Computed values

r²SCAN gives Yb3AuIn3Ge2 (P-62m) a lattice constant a of 7.343 Å, a lattice constant c of 4.395 Å, a density of 9.756 g/cm³, a mean distance to the nearest neighbour of 2.898 Å and a shortest distance between two atoms of 2.806 Å. Measurements on it find a = 7.315, c = 4.421 Å (293 K, diffraction).
r²SCAN gives Ge substituting for Al (site 2 of 3) in In₄Al₃P₃As₄ (Cm) (1-in-9 replacement) a lattice constant a of 7.174 Å, a lattice constant b of 4.140 Å, a lattice constant c of 23.66 Å, a mean distance from the doped site to its 4 nearest neighbours of 2.523 Å and a change in volume per atom of 0.476 %.
r²SCAN gives kotulskite (PdTe) (P6₃/mmc) a lattice constant a of 4.183 Å and a lattice constant c of 5.734 Å. Measurements on it find a = 4.152, c = 5.671 Å (NiAs-type hexagonal, powder X-ray diffraction).
r²SCAN predicts that Mn substituting for Te in beta-TeO₃ (with 25% manganese) has a lattice constant a of 4.857 Å, a lattice constant c of 12.96 Å, a mean distance from the doped site to its 6 nearest neighbours of 1.840 Å and a change in volume per atom of -4.409 %.
r²SCAN gives Mg8NiB31 (Cm) a lattice constant a of 11.29 Å, a lattice constant b of 8.724 Å and a lattice constant c of 9.195 Å.
r²SCAN gives Hf substituting for Zr in CrZrCN (R3m) (with 25% hafnium) (remark: not the ground state) a lattice constant a of 3.183 Å, a lattice constant c of 14.84 Å, a mean distance from the doped site to its 6 nearest neighbours of 2.247 Å and a change in volume per atom of -0.469 %.
r²SCAN predicts that Sn substituting for S in rocksalt PbS (1-in-16 replacement) has a lattice constant a of 5.993 Å, a mean distance from the doped site to its 6 nearest neighbours of 3.085 Å and a change in volume per atom of 0.917 %.
r2SCAN+D3(BJ) predicts that Cl substituting for Se (site 6 of 7) in Sn2Ge2SSe7 (P1) (1 in 14) has a lattice constant a of 3.685 Å, a lattice constant b of 6.454 Å, a lattice constant c of 12.96 Å, a mean distance from the doped site to its 3 nearest neighbours of 2.823 Å and a change in volume per atom of 1.006 %.
GGA-PBEsol gives MoP (P3m1) a lattice constant a of 3.207 Å and a lattice constant c of 3.173 Å.
r²SCAN gives Pb7Sn2 (P-31m) a lattice constant a of 6.073 Å, a lattice constant c of 8.571 Å, a density of 10.24 g/cm³, a mean distance to the nearest neighbour of 3.441 Å and a mean distance from Sn to its 12 nearest neighbours of 3.473 Å.
r²SCAN predicts that Be substituting for Au in L12-ordered Au₃Cu (1-in-24 replacement) has a lattice constant a of 3.994 Å, a mean distance from the doped site to its 12 nearest neighbours of 2.749 Å and a change in volume per atom of -1.378 %.
GGA-PBEsol gives Ni substituting for Fe in Fe₂Co₂Al₇ (C2/m) (1-in-6 replacement) a lattice constant a of 6.108 Å, a lattice constant b of 7.378 Å, a lattice constant c of 6.447 Å, a mean distance from the doped site to its 11 nearest neighbours of 2.538 Å and a change in volume per atom of -0.060 %.
GGA-PBEsol gives FeRh₂Co (I-4m2) a lattice constant a of 3.639 Å and a lattice constant c of 7.386 Å.
r²SCAN predicts that half-Heusler YPdBi (F-43m) has a lattice constant a of 6.687 Å. In experiments on YPdBi (F-43m), a = 6.638 Å (half-Heusler C1b, powder XRD).
r²SCAN gives AgRh₅Se₈ (I-4m2) a lattice constant a of 7.385 Å and a lattice constant c of 10.44 Å.
r²SCAN predicts that Ge substituting for Ga (next to 5 Ga, 1 Sn and 6 Ti) in Ti₄Ga₅Sn (P4/m) (1-in-15 replacement) has a lattice constant a of 6.378 Å, a lattice constant c of 3.996 Å, a mean distance from the doped site to its 12 nearest neighbours of 2.845 Å and a change in volume per atom of 0.217 %.